According to TM, VHf2SeS5 [Cm] (at 3 GPa) has a density of electronic states g(E) within roughly 0.2 eV on either side of the Fermi level of 0.411 states/eV per atom, a spin polarization near EF of 90.83 % and a largest local magnetic moment (spin contribution) of 1.174 μB.
According to r2SCAN+SOC, In3AlNAs3 [P3m1] (-1.2% biaxial strain in the (0001) plane) has an E(ε) − E(0) of 3.069 meV per atom and an average of the two in-plane principal stresses (tension taken as positive) of -1.744 GPa.
At the PBEsol level, full-Heusler MnCo2Al (-0.75% biaxial strain in the (001) plane) shows a ρ_calc of 7.506 g/cm3, an average nearest-neighbor distance of 2.430 angstrom, a min. Al–1NN distance of 2.430 angstrom, a longest Al–neighbour distance in the first coordination sphere of 2.430 angstrom and a strain along the (001) plane normal of 0.908 %.
At the r²SCAN level, ordered Mg0.2Hg0.8S0.2Te0.8 [I-4m2] shows a ΔEf of -0.34 eV atom⁻¹.
According to B1WC, CaReF6 [R-3] (-2.4% uniaxial strain along [0001], other dimensions held) has a magnetic moment of 0.38 Bohr magnetons per atom.
At the HSEsol level, NiAl2 [Fm-3m] (on the lattice of PdAl2) shows a density of electronic states g(E) within roughly 0.2 eV on either side of the Fermi level of 0.364 states/eV per atom and a largest local magnetic moment (spin contribution) of 0.000 μB.
According to r2SCAN+rVV10, Sn3Br4I2 [P-3m1] (+2% biaxial strain in the (0001) plane) has an a-axis length of 4.473 angstrom, a lattice constant c of 19.05 angstrom, a ρ_calc of 4.676 g/cm3, an average nearest-neighbor distance of 3.052 angstrom, a min. Br–1NN distance of 3.006 angstrom and a longest Br–neighbour distance in the first coordination sphere of 3.017 angstrom.
According to PBEsol, Ta4AuHgC2 [P-6m2] has an atomic volume of 14.8 Å^3/atom.
At the HSE06+D3 level, SbGaS3 [R3m] shows a calculated energy gap of 1.07 eV.
According to LDA, CoTeI [P21/m] (remark: doubtful: it includes the strain energy of another functional's geometry) has a ΔEf of -0.29 eV atom⁻¹.
According to RPA@r2SCAN, MgTaVO6 [Cm] has a ΔEf of -2.75 eV atom⁻¹.
At the PET-OMAD-S (machine-learned potential) level, ZrSHCl [R3m] (remark: doubtful: it includes the strain energy of another functional's geometry) shows a ΔEf of -1.41 eV atom⁻¹.
According to rev-vdW-DF2, AgAuS2 [C2/m] (+2.25% biaxial strain in the (010) plane, other dimensions held) has a density of electronic states g(E) within roughly 0.2 eV on either side of the Fermi level of 0.106 states/eV per atom, an E(ε) − E(0) of 4.426 meV per atom and an average of the two in-plane principal stresses (tension taken as positive) of 1.548 GPa.
According to PBEsol, La2LuSn2 [Immm] has a ΘD (elastic) of 222.4 K.
At the SevenNet-0 (machine-learned potential) level, RhNiAgIn3 [Amm2] (-1% biaxial strain in the (001) plane) shows an atomic volume of 17.4 Å^3/atom.
At the MACE-MPA-0 (machine-learned potential) level, Nb4P5 [I4/m] shows a lowest Γ-point phonon frequency excluding acoustic modes (imaginary reported as negative) of 51.36 cm-1.
According to EAM (force field), Au2Cu3 [C2/m] has a lowest Γ-point phonon frequency excluding acoustic modes (imaginary reported as negative) of 87.40 cm-1.
According to PET-OMAD-S (machine-learned potential), Nb6MoPd [Cmmm] has an energy relative to the I4/mmm ordering of -36.00 meV per atom.
At the r²SCAN level, LuPt5 [P6/mmm] shows a ρ_calc of 17.82 g/cm3, an average nearest-neighbor distance of 2.724 angstrom, an a-axis length of 5.273 angstrom, a lattice constant c of 4.452 angstrom and an average distance from the Pt site to its first coordination shell of 2.677 angstrom.
At the r²SCAN level, W2PtCo2Si4 [P3m1] shows an elastic stiffness c33 of 301.4 GPa, an elastic stiffness c44 of 62.61 GPa, a Poisson's ratio (Voigt–Reuss–Hill average) of 0.377, a speed of sound (longitudinal, polycrystalline) of 5.364 km/s, a transverse sound velocity vt of the polycrystalline aggregate of 2.381 km/s and a ΘD (elastic) of 327.8 K.
According to r2SCAN-L, TaNb5Mo6 [Immm] (+3% biaxial strain in the (100) plane) has a calculated energy gap of 0.00 eV.
At the PBEsol level, NiBi2O6 [Pnnm] shows an atomic volume of 13.9 Å^3/atom.
According to HSE06, Na2AlH5 [P4/mmm] (+2.4% biaxial strain in the (110) plane) has a calculated minimum direct band gap of 3.146 eV, a directionally averaged hole effective mass (harmonic mean) of 0.918 m₀, a median optical excitation energy of 8.207 eV, an E(ε) − E(0) of 2.062 meV per atom and an average of the two in-plane principal stresses (tension taken as positive) of 1.189 GPa.
According to LDA (VWN), Rb2CaMgSb2 [P-4m2] (on the lattice of Rb2CaMgBi2) (remark: doubtful) has a directionally averaged hole effective mass (harmonic mean) of 0.845 m₀.
At the SevenNet-0 (machine-learned potential) level, rhombohedral lanthanum ferrite (+1% uniaxial strain along [11-20]) shows an atomic volume of 12.6 Å^3/atom. Experimentally, unstrained LaFeO3 (Pnma) has a volume of 12.10 Å³/atom (50 K, diffraction).
According to HSE06, ordered Mg0.25Cd0.25Zn0.5O [I-42m] has a calculated minimum direct band gap of 2.469 eV and a directionally averaged hole effective mass (harmonic mean) of 0.934 m₀.
According to rVV10, C4O2Se4 [P21/c] (+1.5% biaxial strain in the (010) plane, other dimensions held) has an electron effective mass of 1.88 m₀.
At the PET-OMat-S (machine-learned potential) level, Ag2HfSO6 [Fm-3m] shows an atomic volume of 10.8 Å^3/atom.
At the HSE06 level, Y2Co6Al3B [P-6m2] (remark: doubtful) shows a spin polarization near EF of 45.98 % and a largest local magnetic moment (spin contribution) of 1.790 μB.
At the r²SCAN level, ordered In0.5Al0.5P0.5As0.5 [P3m1] shows a directionally averaged hole effective mass (harmonic mean) of 0.237 m₀, an isotropic shear modulus μ (Hill approximation) of 37.85 GPa, a Young's modulus E in the Hill approximation of 96.50 GPa, an elastic stiffness c11 of 124.6 GPa and an elastic stiffness c12 of 48.63 GPa.
According to r²SCAN, CoHgF2 [R-3m] (spins up-up-down-down) has a magnetic moment of 0.00 Bohr magnetons per atom.
At the HSE06 level, stannite CZTSe (+2.25% shear strain between [110] and [001]) shows a calculated energy gap of 0.61 eV. As measured, unstrained Cu2ZnSnSe4 (kesterite) has a band gap of 1.0 eV (direct).